In3GaSbAs3 [Pm] (-2.25% biaxial strain in the (001) plane) was studied in WC, where its strain energy per atom equals 10.08 meV per atom and its avg. in-plane stress (+ = tension) equals -2.379 GPa.
Ta2NbTi2C5 [C2/m, #12] (+0.75% biaxial strain in the (100) plane) was studied in PBE, where its average volume per atom equals 11 Å³/atom.
BaZrNi10 [P6/mmm] (+2% biaxial strain in the (0001) plane) was studied in AM05, where its magnetic moment per atom equals 0.3 μB/atom.
Al2Zr5C3 [R-3m, #166] (-4.5% biaxial strain in the (0001) plane) was studied in PBEsol, where its average volume per atom equals 15 Å³/atom.
Within PBEsol, kieserite-type H2FeSO5 (+0.75% shear strain between [100] and [010]) (remark: not the ground state) is found to have a largest atomic spin magnetic moment of 3.505 μB, a strain energy per atom of 0.048 meV per atom and a τ of 0.187 GPa.
Within PBE, GaInPSb [P2221, #17] (on the lattice of InGaAsSb) is found to have a lowest zone-center optical phonon frequency (negative if imaginary) of 52.76 cm^-1.
Within HSE06, Sn2GeSe3 [P-3m1] (-2.25% biaxial strain in the (0001) plane) is found to have a computed Eg of 0.0 eV.
Al2Ga2P3Sb [Pm, #6] was studied in PBEsol (remark: without LO-TO splitting), where its highest-frequency Γ mode without LO–TO splitting equals 432 cm^-1.
GeSi5C5Sn [R3] (-1% biaxial strain in the (0001) plane) was studied in PET-OMAD-S (machine-learned potential), where its strain energy per atom equals 3.337 meV per atom and its avg. in-plane stress (+ = tension) equals -4.482 GPa.
Within PBE+D3(BJ), Sb2Se3 [Pnma, #62] (+1.5% biaxial strain in the (100) plane) is found to have an average volume per atom of 27 Å³/atom. When unstrained Sb2Se3 (Pnma) is measured, the volume is 26.92 Å³/atom (diffraction).
WHfN [P31m, #157] (+2.4% biaxial strain in the (11-20) plane) was studied in r²SCAN, where its average volume per atom equals 14 Å³/atom.
AlCuPt [P3m1, #156] was studied in r2SCAN+rVV10 (remark: doubtful: it includes the strain energy of another functional's geometry), where its enthalpy of formation equals -0.4 eV per atom.
Within PBE+D3(BJ), VSn2S6 [P-3m1] (-1% uniaxial strain along [11-20]) is found to have a mean transverse strain ε_trans of 0.299 %.
An ultrathin sheet of GaInSe2 (+1.5% biaxial strain in its plane) was studied in PBE (remark: doubtful), where its E_vac − E_VBM equals 5.9 eV.
PrBa2SbO6 [Fm-3m, #225] (+0.8% biaxial strain in the (110) plane) was studied in PBEsol, where its spin polarisation near the Fermi level equals 100 %, its largest atomic spin magnetic moment equals 1.803 μB, its strain energy per atom equals 1.234 meV per atom and its avg. in-plane stress (+ = tension) equals 1.750 GPa.
MoW2O9 [P-3m1, #164] was studied in r2SCAN+rVV10 (remark: doubtful: it includes the strain energy of another functional's geometry), where its enthalpy of formation equals -2.2 eV per atom.
Fe2CdNaF9 [C2/c, #15] was studied in r²SCAN, where its magnetic moment per atom equals 0.0 μB/atom.
Within r²SCAN, V3FeO4F4 [Ama2] is found to have a magnetic moment per atom of 0.2 μB/atom.
HfSiC2 [P3m1, #156] was studied in PBEsol, where its average volume per atom equals 13 Å³/atom.
Within PBEsol, GaYN2 [P4/mmm, #123] (remark: doubtful) is found to have a DOS within ~0.2 eV of EF of 0.136 states/eV per atom.
Within revPBE, 4H-ZnS (started as P63mc (form 2)) (remark: doubtful: it includes the strain energy of another functional's geometry) is found to have a ΔE relative to P63mc (form 1) of 0.74 meV per atom.
ZnHg2Pd [Pmm2, #25] (+3% biaxial strain in the (001) plane) was studied in optB88-vdW (remark: doubtful), where its strain energy per atom equals 4.516 meV per atom.
Cu4PtPdCo2 [P4mm, #99] was studied in PW91, where its DOS within ~0.2 eV of EF equals 0.743 states/eV per atom, its spin polarisation near the Fermi level equals -50.26 % and its largest atomic spin magnetic moment equals 1.807 μB.
Ag8Eu3B6 [Fmmm, #69] was studied in PBE+U, where its cell length a equals 5.782 Å, its lattice parameter b equals 9.866 Å and its lattice parameter c equals 19.50 Å.